Simulation summary

cubic nickel monoxide (NiO) [Fm-3m] by RPBE -> elastic constant C33 300 GPa, elastic constant C44 58.7 GPa, elastic constant C66 58.7 GPa; vs experiment: C44 105 GPa (298 K, ultrasonic)
monoclinic W10O29 [P2/m] by rVV10 -> unit cell dimension a 12.204 Å, cell length b 3.826 Å, lattice parameter c 23.950 Å, angle between the a and c axes 94.44 degrees; vs experiment: a = 12.08, b = 3.782, c = 23.62 Å (polycrystal, powder X-ray diffraction, on the paper's own axes)
cubic Ru2VSi [Fm-3m] by HSE -> site-resolved spin magnetic moment of V 1.05 Bohr magnetons
rock-salt vanadium mononitride [Fm-3m] by PBE+D3 -> unit cell dimension a 4.078 Å; vs experiment: a = 4.128 Å (NaCl type)
rutile stannic oxide by r²SCAN (remark: without LO-TO splitting) -> highest optical phonon frequency at Γ 764 cm⁻¹; vs experiment: highest zone-centre phonon 782 cm⁻¹ (rutile, single crystal, B2g)
cubic titanium tetrabromide (TiBr4) [Pa-3] by r²SCAN+D3 -> unit cell dimension a 11.162 Å; vs experiment: a = 11.27 Å (D1_1 (SnI4 type), diffraction)
A15 Mo3Ga, r²SCAN-relaxed geometry by RPA -> cohesion energy 5.63 eV atom⁻¹
monoclinic samarium(III) oxide (Sm2O3) [C2/m], r²SCAN-relaxed geometry by an optimally tuned hybrid (remark: 4f levels left out) -> theoretical band gap 5.92 eV; vs experiment: Sm2O3 (B-form, C2/m): optical gap 5.04 eV (film, 298 K, UV absorption edge)
KI [Fm-3m] by B3LYP -> effective isotropic shear modulus μ 5.73 GPa, isotropic Young's modulus 14.4 GPa, isotropic Poisson ratio ν 0.260, elastic constant C11 22.1 GPa, elastic constant C12 4.0 GPa, elastic constant C13 4.0 GPa; vs experiment: shear modulus 5.97 GPa (rock salt, single crystal, 295 K, Hill average of single-crystal constants, ultrasonic pulse), Young's modulus 14 GPa, Poisson's ratio 0.29 (NaCl structure, polycrystal, 298 K, Voigt-Reuss-Hill average of single-crystal constants, from single-crystal elastic constants), C11 26.68 GPa (rock salt, single crystal), C12 4.5 GPa (NaCl type, single crystal, 298 K)
AuCu3-type LuPt3 by AM05 -> ΔE_f -1.01 eV atom⁻¹
Zr3Al [Pm-3m] by r²SCAN -> unit cell dimension a 4.377 Å; vs experiment: a = 4.372 Å (Cu3Au type)
α-beryllium hydride [Ibam] by BEEF-vdW -> ΔE_f -0.05 eV atom⁻¹; vs experiment: BeH2 (phase not stated): formation enthalpy -19 kJ/mol (298 K)